DFT results

crystal; space group; case; functional; remark; result; experiment
CsNa2SbSe4; I-42m; -; SOGGA11; doubtful: it includes the strain energy of another functional's geometry; ΔH_f -0.59 eV atom⁻¹; -
CdS; R3m; +0.75% biaxial strain in the (0001) plane; DFT (PBEsol); -; cell volume per atom 24.9 Å^3/atom; unstrained CdS (F-43m): volume = 24.81 Å³/atom (diffraction)
CaBiO2I; Cmcm; -; DFT (PBEsol); -; ε(0) 16.9; -
TiAg2In; P4mm; -; MS1; -; ΔH_f -0.09 eV atom⁻¹; -
RbBrF2; R-3m; -; HSE06 hybrid DFT; -; "density 3.034 g/cm³; average distance from each atom to its closest neighbor 2.187 Å; lattice constant a 4.581 Å; c-axis length 18.37 Å; avg. NN distance at the Rb site (6 neighbors) 2.865 Å"; -
KNaIn2I4; P2/m; -; HSE06 hybrid DFT; -; "lattice constant a 8.503 Å; b 4.901 Å; c-axis length 8.569 Å; density 3.936 g/cm³; average distance from each atom to its closest neighbor 3.422 Å; cell angle beta (conventional cell) 109.2 °"; -
Mn3Pb; Fm-3m; -; DFT (PBEsol); not the ground state; lowest Γ-point phonon frequency excluding acoustic modes (imaginary reported as negative) 156.2 cm^-1; -
CaAg3Si2; P6/mmm; -; DFT (PBEsol); -; ΔH_f -0.11 eV atom⁻¹; -
Ca2AuCu; P4/mmm; -; HISS+SOC; -; lowest Γ-point phonon frequency excluding acoustic modes (imaginary reported as negative) 30.45 cm^-1; -
TaNb2Se6H3; Cm; -; SevenNet-0+D3(BJ) (machine-learned potential); -; cell volume per atom 18.2 Å^3/atom; -
titanium(IV) sulfide; P63mc; +0.8% biaxial strain in the (0001) plane; r2SCAN+D3(BJ); -; ε_zz (z normal to the (0001) plane) -0.382 %; -
Ni3Zn3Si; R-3m; on the lattice of Ni3Zn3Ga; rev-vdW-DF2; doubtful; electronic DOS in a window of about ±0.2 eV centered on the Fermi energy 0.513 states/eV per atom; -
AgCuMgSiTe4; I-4; -; r2SCAN meta-GGA; -; electron effective mass m* 0.15 m_0; -
TaMo2Ga; P4/mmm; -; r2SCAN meta-GGA; -; resistivity ρ at 300 K 25.5 uOhm cm; -
BeCdSSe; Pmm2; -; TASK; -; orientationally averaged effective hole mass (harmonic average) 0.469 m_0; -
KMgP; P4/nmm; -; PET-MAD-S 1.6 (machine-learned potential); -; cell volume per atom 25.0 Å^3/atom; -